- Dy₃NiGaS₇ [P6₃, #173]: HSE06 hybrid DFT (remark: 4f levels left out) calculated minimum direct band gap 2.97 eV
- KNa₂Tl₃Br₆ [C2/m, #12]: HSE06 hybrid DFT calculated minimum direct band gap 3.91 eV, calculated band gap including spin-orbit coupling 3.63 eV, calculated lowest direct bandgap including spin-orbit interaction 3.70 eV
- C₉H₁₄O₃ [P-1, #2]: r²SCAN+rVV10 calculated minimum direct band gap 3.75 eV
- EuCd₂P₂ [P-3m1, #164]: HSE06 hybrid DFT calculated minimum direct band gap 0.93 eV; vs measured: band gap 1.23 eV (4 K, infrared transmission edge)
- Rb₃NaU₂S₆ [C2/m, #12]: HSE06 hybrid DFT calculated minimum direct band gap 2.43 eV
- Na₂SrNpBr₈ [P2/m, #10]: HSE06 hybrid DFT calculated minimum direct band gap 2.32 eV
- C₄H₁₄Al₂N₂O₁₀P₂ [P2₁/c, #14]: r²SCAN+rVV10 calculated minimum direct band gap 5.93 eV
- Hg₂IBr₃ [Pmm2, #25]: HSE06 hybrid DFT calculated minimum direct band gap 1.96 eV, calculated band gap including spin-orbit coupling 1.75 eV, calculated lowest direct bandgap including spin-orbit interaction 1.75 eV
- Na5NpO4 [C2/m]: HSE06 hybrid DFT calculated minimum direct band gap 0.66 eV
- SmCo(SeO₃)₂Cl [P-1, #2]: r²SCAN+U (remark: 4f levels left out) calculated minimum direct band gap 3.59 eV
- SrCaCu₂F₈ [I-4, #82]: HSE06 hybrid DFT calculated minimum direct band gap 5.22 eV
- Ga₂CrPuO₈ [Cmmm, #65]: r2SCAN meta-GGA calculated minimum direct band gap 0.41 eV, calculated band gap including spin-orbit coupling 0.09 eV
- Tl₂ReI₂Br₄ [C2/m, #12]: HSE06 hybrid DFT calculated minimum direct band gap 2.41 eV
- FrNiNbO2F4 [C2]: HSE06 hybrid DFT calculated minimum direct band gap 4.61 eV, calculated band gap including spin-orbit coupling 4.53 eV
- Cs₄CoCl₆ [Cc, #9]: r²SCAN+U+rVV10 calculated minimum direct band gap 3.58 eV
- Li₂Pb₂US₆ [C2/m, #12]: HSE06 hybrid DFT calculated minimum direct band gap 2.03 eV, calculated band gap including spin-orbit coupling 1.80 eV, calculated lowest direct bandgap including spin-orbit interaction 1.80 eV
- BaAg₂SnF₈ [P2/m, #10]: HSE06 hybrid DFT calculated minimum direct band gap 3.44 eV, calculated band gap including spin-orbit coupling 3.38 eV, calculated lowest direct bandgap including spin-orbit interaction 3.38 eV
- Na2LiBe2F7 [P-421m]: HSE06 hybrid DFT calculated minimum direct band gap 9.74 eV, calculated band gap including spin-orbit coupling 9.43 eV
- Cs3AgCd2Br8 [P-3m1]: HSE06 hybrid DFT calculated minimum direct band gap 3.29 eV, calculated band gap including spin-orbit coupling 3.17 eV
- SrHfSi₃O₉ [P-6c2, #188]: HSE06 hybrid DFT calculated minimum direct band gap 6.73 eV, calculated band gap including spin-orbit coupling 6.54 eV, calculated lowest direct bandgap including spin-orbit interaction 6.73 eV
- RbPd2F5 [Imma]: HSE06 hybrid DFT calculated minimum direct band gap 2.58 eV
- SrCuCrS₃ [Cmcm, #63]: HSE06 hybrid DFT calculated minimum direct band gap 1.24 eV
- Ba₂LaCu₃O₆ [P4/mmm, #123]: HSE06 hybrid DFT calculated minimum direct band gap 2.71 eV
- RbGdBeS₃ [Cmcm, #63]: HSE06 hybrid DFT calculated minimum direct band gap 3.61 eV